rhombohedral Ge1 O8 Zr3 in R$\bar{3}$m; SevenNet-0 (machine-learned potential); V/N: 11 Å^3/atom; vs expt.: Ge1 O8 Zr3 (I-42m): volume 10.91 Å³/atom (diffraction)
tetragonal As1 B3 P2 in I$\bar{4}$m2, -1% axial strain in the [100] direction; r²SCAN; V/N: 12 Å^3/atom
simple cubic antimony; GGA-PBEsol; V/N: 29 Å^3/atom; vs expt.: volume 31.55 Å³/atom (diffraction)
trigonal C2 Ge1 Si3 in P3m1, under 4.5 GPa pressure; LDA; V/N: 13 Å^3/atom
tetragonal In1 N3 Sc1 Y1 in I4mm; PET-OMAD-S (machine-learned potential); V/N: 13 Å^3/atom
CdZnS2 in R3m; MACE-MPA-0+D3(BJ) (machine-learned potential); V/N: 22 Å^3/atom
Rh2Bi in Fm-3m; GGA-PBEsol; V/N: 19 Å^3/atom
orthorhombic Cd1 Hg4 S1 Se4 in Imm2; Stillinger-Weber (force field); V/N: 27 Å^3/atom
trigonal In4 S1 Se3 in P3m1; PBE+D3(BJ); V/N: 28 Å^3/atom
hexagonal Re1 S4 Sn1 in P$\bar{6}$m2; rev-vdW-DF2; V/N: 20 Å^3/atom
monoclinic Ge1 Mg2 N4 Si1 in Pc, under 10 GPa pressure; PBE+D3; V/N: 11 Å^3/atom
trigonal hafnium germanate in P321, under 0.5 GPa pressure; GGA-PBEsol; V/N: 21 Å^3/atom; vs expt.: HfGeO4 (I41/a) at ambient pressure: volume 10.34 Å³/atom (diffraction)
rhombohedral thallium antimony telluride in R$\bar{3}$m; PET-OMat-S (machine-learned potential); V/N: 35 Å^3/atom; vs expt.: volume 32.93 Å³/atom (diffraction)
PbBe2Ge2 in P4/nmm, +4.5% uniaxial strain along [100]; LDA; V/N: 16 Å^3/atom
cubic potassium cadmium fluoride in Pm$\bar{3}$m; GGA-PBEsol; V/N: 17 Å^3/atom; vs expt.: KCdF3 (Pnma): volume 16.13 Å³/atom (diffraction)
tetragonal Al3 Ga1 N4 in P$\bar{4}$m2; r²SCAN; V/N: 11 Å^3/atom